| crystal | symmetry | system | functional | remark | ionisation energy [eV] | lab value |
|---|---|---|---|---|---|---|
| Cd<sub>4</sub>MgS<sub>4</sub>Te | I-4m2 | (100) facet, film thickness 8.6 Å | LAK | - | 5.47 | - |
| GeSi2N4 | P21/m | (010) surface, 4.4 Å film | DFT-PBEsol | - | 5.98 | - |
| SbOBr | - | two-dimensional (2D) nanosheet | PBE0@PBE | - | 7.68 | - |
| tantalum molybdenum oxide (TaMoO<sub>4</sub>) | P2<sub>1</sub>/c | (001) facet, film thickness 9.9 Å | DFT-PBE | doubtful: the cells may differ in a second way, such as a distortion that only some of them made, so their differences needn't come from the stated change | 5.24 | - |
| Sb₂SSeTe | P2₁/m, no. 11 | 2D slab, 2 layers | DFT-HSE06 | - | 5.10 | - |
| TaVMoO8 | - | sheet | DFT-HSE06 | doubtful | 9.93 | - |
| cuprite Cu<sub>2</sub>O | - | (111) facet, film thickness 7.3 Å | DFT-PBEsol | - | 4.91 | ionisation energy 5.78 eV ((111) face, 90 K, 6 eV laser photoemission) |
| ordered Sn<sub>0.5</sub>Ge<sub>0.5</sub>S<sub>2</sub> | I4<sub>1</sub>/a | two-dimensional (2D) nanosheet, 3L | DFT-r2SCAN | - | 6.10 | - |
| lithium antimonide (Li<sub>3</sub>Sb) | P6<sub>3</sub>/mmc | (11-20) facet, film thickness 9.1 Å | PBE+D3 | - | 3.99 | Li3Sb (α, Na3As type, P63/mmc): ionisation energy 3.9 eV (photoemissive threshold) |
| monoclinic InSe | - | two-dimensional (2D) nanosheet, thickness 1 layer | r²SCAN+D3(BJ) | - | 5.66 | - |
| CsRbLu2Se4 | C2/m | (010) surface, 4.2 Å film | DFT-PBE | - | 4.93 | - |
| As<sub>2</sub>Te<sub>3</sub> | C2/m | two-dimensional (2D) nanosheet, thickness 1 layer | r²SCAN+D3(BJ)-ATM | - | 4.84 | - |
| ordered SnSe<sub>0.5</sub>S<sub>1.5</sub> | P-3m1 | two-dimensional (2D) nanosheet, 3L | r²SCAN+D3(BJ) | - | 6.77 | - |
| chalcopyrite GaCuS<sub>2</sub> | I-42d | (110) facet, film thickness 5.7 Å | DFT-PBE | - | 5.49 | - |
| GeSb<sub>2</sub>SeTe<sub>3</sub> | R3m | two-dimensional (2D) nanosheet, thickness 1 layer | rev-vdW-DF2 | doubtful | 5.96 | - |
| aluminum nitride (AlN) | - | (10-10) facet, film thickness 16.2 Å | DFT-PBEsol | - | 5.72 | AlN (P63mc): ionisation energy 9.5 eV (air-exposed epitaxial film, unchanged after sputter and anneal, synchrotron ARUPS) |
| rutile TiO<sub>2</sub> | P4<sub>2</sub>/mnm | (100) facet, film thickness 9.2 Å | HSE03 | - | 8.70 | TiO2 (P42/mnm): ionisation energy 8 eV ((110) face) |
| gallium nitride (GaN) | - | (10-10) facet, film thickness 13.8 Å | DFT-PBEsol | - | 5.76 | GaN (P63mc): ionisation energy 7.5 eV (p-type; sum of electron affinity and band gap) |
| Ga<sub>3</sub>PAs<sub>2</sub> | Imm2 | (010) facet, film thickness 11.8 Å | DFT-PBE | - | 4.84 | - |
| GaAlSe3 | Cm | (010) surface, 7.6 Å film | DFT-PBEsol | - | 5.34 | - |
| BaLaGaO4 | I4mm | (100) surface, 7.9 Å film | PBE0@PBE | - | 5.96 | - |
| WZ AlAs | - | (11-20) facet, film thickness 8.0 Å | PBE0@PBE | - | 6.28 | AlAs (F-43m): ionisation energy 6 eV |
| ordered Hf<sub>0.5</sub>Zr<sub>0.5</sub>O<sub>2</sub> | Pc | (010) facet, film thickness 10.1 Å | DFT-PBE | - | 7.03 | - |
| gallium aluminum nitride (Ga<sub>2</sub>AlN<sub>3</sub>) | Immm | (010) facet, film thickness 6.2 Å | PBE0@PBE | - | 5.62 | - |